Computed values

Experiment gives NiCsF3 (P63/mmc) an ordered moment of 2.26 μB (for Ni, neutron diffraction). Experiment gives NiCsF3 (phase not stated) a saturation moment per atom of 0.12 μB (4.2 K, not the form ordering near 2.7 K). When 2H-NiCsF$_3$ is calculated with PBE, the largest atomic magnetic moment is 1.63 μ_B, the volume magnetization μ$_{0M}$ is 0.25 T and the energy of the lowest non-ferromagnetic order relative to the ferromagnetic state is 0.0 meV per magnetic atom.

When AlFeF$_6$ (space group #148) is calculated with r2SCAN, the density is 3.51 g/cm^3, the formation energy ΔE$_{cp}$ relative to the most competing phases is 20 meV per atom and the cohesive energy (E$_{coh}$) is 4.92 eV per atom.

We ran r2SCAN+U on CrMgRb$_2$F$_6$ (space group #123) and found that its net spin moment is 0.0 μB per atom.

We ran r2SCAN on BaRu2Ge2 (space group P6222) and found that its net spin moment is 0.0 μB per atom.

We ran r2SCAN+rVV10 on TaTiTe$_4$ (space group #164) and found that its theoretical band-gap energy is 0.0 eV.

We ran r2SCANh on Al$_2$CdGeN$_4$ (space group #82) and found that its net spin moment is 0.0 μB per atom.

We ran r2SCAN on La3Mn2Fe3O12 (space group R3) and found that its cell volume per atom is 12 Å³ per atom.

When PtBaSi (space group #198) is calculated with r2SCAN, the net spin moment is 0.0 μB per atom.

When CaSrRbCl$_5$ (space group #46) is calculated with r2SCAN+rVV10, the net spin moment is 0.0 μB per atom.

When Th2SbON ((Na0.25Bi0.75)2O2Cl type, I4/mmm) is measured, the density is 9.76 g/cm³ (oxygen saturated, X-ray density). We ran r2SCAN+D4 on Th$_2$SbON (space group #119) and found that its density is 9.74 g/cm^3 and its formation energy ΔE$_{cp}$ relative to the most competing phases is -72 meV per atom.

We ran r2SCAN+U on RbFeF4 (space group I41/a) and found that its density is 3.40 g/cm^3.

We ran PBE on Sc$_2$Y$_5$B$_{13}$ (space group #6) and found that its net spin moment is 0.0 μB per atom.

We ran HSEsol on BiAgCs$_2$ (space group #63) and found that its cell volume per atom is 43 Å³ per atom.

We ran r2SCAN+rVV10 on Tl$_5$KS$_3$ (space group #8) and found that its cell volume per atom is 29 Å³ per atom.

When FeSbOF6 (space group Cc) is calculated with r2SCAN+U, the cell volume per atom is 15 Å³ per atom.

When GdNbO4 (space group C2/c) is calculated with r2SCAN, the cell volume per atom is 13 Å³ per atom.

When Al$_2$SrSiN$_4$ (space group #7) is calculated with r2SCAN, the net spin moment is 0.0 μB per atom.

We ran r2SCAN+U on FePb$_2$F$_6$ (space group #64) and found that its largest atomic magnetic moment is 3.42 μ_B, its volume magnetization μ$_{0M}$ is 0.00 T and its energy of the lowest non-ferromagnetic order relative to the ferromagnetic state is -15 meV per magnetic atom.

When NiNaO$_2$ (space group #63) is calculated with r2SCAN+U, the theoretical smallest valence-to-conduction band separation at the same k-point is 1.14 eV.

We ran r2SCAN on Na7BaUP (space group P4/nmm) and found that its cell volume per atom is 37 Å³ per atom.

When Rb2PtCl5 (space group P4/mmm) is calculated with HSEsol, the theoretical band-gap energy is 0.0 eV.

We ran r2SCAN on Ba2YBiO6 (space group C2/m) and found that its E$_{form}$ is -2.7 eV per atom.

We ran r2SCAN on Ni$_2$KTe$_3$ (space group #164) and found that its theoretical smallest valence-to-conduction band separation at the same k-point is 0.39 eV.

When Sr2ZnWO6 (space group C2/m) (no spin) is calculated with r2SCAN+U, the density is 6.91 g/cm^3.

Experiment gives MnLiPO4 (Pnma) a volume of 10.81 Å³/atom (diffraction). We ran r2SCAN+U on MnLiPO$_4$ (space group #14) and found that its cell volume per atom is 13 Å³ per atom.

We ran r2SCAN+U on FeMg$_4$O$_5$ (space group #166) and found that its density is 4.08 g/cm^3 and its formation energy ΔE$_{cp}$ relative to the most competing phases is 9 meV per atom.

When MnMgLi$_2$F$_6$ (space group #7) is calculated with PBE, the cell volume per atom is 11 Å³ per atom.

We ran PBE on baddeleyite-type NbON (space group P21/c) and found that its density is 6.26 g/cm^3, its formation energy ΔE$_{cp}$ relative to the most competing phases is -1 meV per atom and its cohesive energy (E$_{coh}$) is 6.86 eV per atom.

We ran PBE on KZnSb (space group P63/mmc) and found that its E$_{form}$ is -0.4 eV per atom.

When FeCoBi$_2$O$_6$ (space group #13) is calculated with r2SCAN+U, the cell volume per atom is 14 Å³ per atom.

We ran r2SCAN+rVV10 on KMnSb2 (space group I4/mmm) and found that its net spin moment is 0.0 μB per atom.

When Al$_3$Pd$_2$Gd (space group #191) is calculated with PBE, the E$_{form}$ is -0.8 eV per atom.